Simulation summary

Crystal & Space group & Case & Method & Remark & Highest zone-center phonon frequency [cm-1] & experiment \\
\hline
AlN & - & at 6 GPa & DFT (PBEsol) & without LO-TO splitting & 738 & AlN (F-43m): highest zone-centre phonon 646 cm⁻¹ (film, infrared spectroscopic ellipsometry) \\
CaCl$_2$ & Fm-3m & - & DFT (PBEsol) & without LO-TO splitting & 194 & - \\
YSe & Fm-3m & on the lattice of YS & r2SCAN meta-GGA & without LO-TO splitting & 258 & - \\
ZnSe & - & +2% biaxial strain in the (111) plane & rSCAN & without LO-TO splitting & 203 & unstrained ZnSe (zincblende, F-43m): highest zone-centre phonon 207 cm⁻¹ (Raman scattering) \\